{"formula": "Ca₂PtO₄", "sg": "Imma, #74", "xc": "GGA-PBEsol", "volume [Å³ per atom]": 14}
{"formula": "ordered Zn₂AsI₀.₅Br₀.₅", "sg": "I-4, #82", "case": "+1.6% (100) biaxial strain", "xc": "evGW0@r²SCAN", "calculated smallest direct gap [eV]": 2.423}
{"formula": "ZnPbP2", "sg": "I-42d", "case": "on the lattice of ZnSnP2", "xc": "HSE", "calculated smallest direct gap [eV]": 0.787}
{"formula": "stannite Cu₂ZnSiTe₄", "sg": "I-42m, #121", "case": "-1.2% (100) biaxial strain", "xc": "HSE", "volume [Å³ per atom]": 27}
{"formula": "AlP (aluminium phosphide)", "sg": "P4₂/mnm, #136", "case": "biaxially strained by +3% in the (100) plane, cell otherwise fixed", "xc": "SG4", "remark": "without LO-TO splitting", "top optical phonon [cm⁻¹]": 424}
{"formula": "Na3Ag3Sb2", "sg": "R-3m", "xc": "vdW-DF2", "energy of formation [eV per atom]": -0.3}
{"formula": "CaCdSi", "sg": "P6₃/mmc, #194", "xc": "vdW-DF3-opt2", "energy of formation [eV per atom]": -0.4}
{"formula": "In₄Ga₃N₇", "sg": "R3m, #160", "xc": "GW (G0W0 from r²SCAN)", "calculated smallest direct gap [eV]": 0.704}
{"formula": "InGa₂BAs₃P", "sg": "Cm, #8", "xc": "PET-OMat-S (machine-learned potential)", "longitudinal speed of sound in a polycrystal [km/s]": 4.858, "transverse speed of sound in a polycrystal [km/s]": 2.780, "elastic Debye temperature [K]": 329.6}
{"formula": "MgIn3", "sg": "Fmmm", "xc": "HSE12s", "density of states within about 0.4 eV of the Fermi level [states/eV per atom]": 0.362}
{"formula": "ferroelectric LiNbO3", "sg": "R3c", "case": "+0.5% biaxial strain in the (11-20) plane", "xc": "r²SCAN", "remark": "without LO-TO splitting", "top optical phonon [cm⁻¹]": 886, "expt.": "unstrained LiNbO3 (R-3): highest zone-centre phonon = 738 cm⁻¹ (powder, Raman scattering)"}
{"formula": "SiC", "sg": "P3m1", "case": "-1.5% biaxial strain in the (11-20) plane", "xc": "G0W0+BSE", "refractive index at 589 nm with excitons": 2.640, "expt.": "unstrained SiC (phase not stated): refractive index = 2.65 (visible)"}
{"formula": "LiCuInAlSe₄", "sg": "I-4, #82", "xc": "HISS", "calculated band gap [eV]": 2.8}
{"formula": "Ga4AlP4Sb", "sg": "Imm2", "case": "-2% biaxial strain in the (001) plane", "xc": "GGA-PBEsol", "volume [Å³ per atom]": 21}
{"formula": "ordered MgS₀.₆Se₀.₄", "sg": "Cm, #8", "case": "-1.2% (001) biaxial strain", "xc": "GGA-PBEsol", "volume [Å³ per atom]": 24}
{"formula": "ordered In₀.₂₅Ga₀.₇₅Te₀.₅S₀.₅", "sg": "P3m1, #156", "xc": "DFT-LDA", "shear modulus (Hill average) [GPa]": 17.83, "Young's modulus (Hill average) [GPa]": 44.95, "elastic constant C11 [GPa]": 77.91, "elastic constant C12 [GPa]": 25.49, "elastic constant C13 [GPa]": 14.41, "elastic constant C33 [GPa]": 38.42}
{"formula": "FeAl (iron monoaluminide)", "sg": "Imma, #74", "case": "+2% (001) biaxial strain", "xc": "r²SCAN+rVV10", "volume [Å³ per atom]": 13, "expt.": "unstrained FeAl (Pm-3m): volume = 12.32 Å³/atom (diffraction)"}
{"formula": "GaAl₂B₂As₅", "sg": "Imm2, #44", "xc": "r²SCAN", "hole mass (harmonic mean over directions) [m_e]": 0.250}
{"formula": "Mo₂CuRh", "sg": "P4/mmm, #123", "xc": "GGA-PBEsol", "bulk modulus [GPa]": 260}
{"formula": "SrScIn", "sg": "P4/nmm, #129", "xc": "r²SCAN", "volume [Å³ per atom]": 32}
{"formula": "Ba₂SrNSb", "sg": "P4/mmm, #123", "xc": "PET-MAD-S 1.6+D3(BJ) (machine-learned potential)", "remark": "without LO-TO splitting", "top optical phonon [cm⁻¹]": 146}
{"formula": "TiCu₂", "sg": "Cmcm, #63", "xc": "r²SCAN", "density [g/cm³]": 7.414, "mean distance to the nearest neighbour [Å]": 2.561, "lattice constant a [Å]": 7.916, "lattice constant b [Å]": 4.524, "lattice constant c [Å]": 4.377, "shortest distance from Cu to another atom [Å]": 2.560}
{"formula": "SrCdAsI", "sg": "R-3m", "case": "-1% biaxial strain in the (0001) plane", "xc": "TASK", "calculated band gap [eV]": 1.6}
{"formula": "TiNbGe", "sg": "Pmmn, #59", "case": "lattice fixed to that of TiMoGe", "xc": "GGA-PBEsol", "density of states within about 0.2 eV of the Fermi level [states/eV per atom]": 0.736, "Drude plasma energy (mean over directions) [eV]": 3.938, "resistivity times mean free path, ρλ (mean over directions) [10⁻¹⁶ Ω m²]": 12.34}
{"formula": "RbOsF₆", "sg": "R-3, #148", "xc": "GGA-PBEsol", "remark": "doubtful", "hole mass (harmonic mean over directions) [m_e]": 8.001}
{"formula": "MgIrCuGa", "sg": "F-43m, #216", "xc": "HSE12s", "lowest optical phonon at the zone centre (negative if imaginary) [cm⁻¹]": 109.5}
{"formula": "BaAu₂HfSe₃S", "sg": "P1, #1", "xc": "HSE", "mean electron mass [electron masses]": 0.58}
{"formula": "Sr₂AsCl", "sg": "R-3m, #166", "xc": "SevenNet-l3i5 (machine-learned potential)", "shear modulus (Hill average) [GPa]": 13.36, "Young's modulus (Hill average) [GPa]": 35.09, "elastic constant C11 [GPa]": 48.11, "elastic constant C12 [GPa]": 22.63, "elastic constant C13 [GPa]": 22.51, "elastic constant C33 [GPa]": 50.31}
{"formula": "Ti₂Ru₃PtAl₂", "sg": "I-4m2, #119", "xc": "PET-MAD-S 1.6 (machine-learned potential)", "remark": "without LO-TO splitting", "top optical phonon [cm⁻¹]": 387}
{"formula": "TiNb₃S₈", "sg": "R3m, #160", "xc": "rVV10", "density of states within about 0.4 eV of the Fermi level [states/eV per atom]": 0.630, "spin polarisation near the Fermi level [%]": 9.57, "shear modulus (Hill average) [GPa]": 24.26, "Young's modulus (Hill average) [GPa]": 62.42, "elastic constant C11 [GPa]": 159.0, "elastic constant C12 [GPa]": 53.82}
{"formula": "NiCu", "sg": "Pm-3m, #221", "xc": "r²SCAN", "volume [Å³ per atom]": 11}
{"formula": "Cu₃AuAl₄", "sg": "P4/mmm, #123", "xc": "GGA-PBEsol", "volume [Å³ per atom]": 14}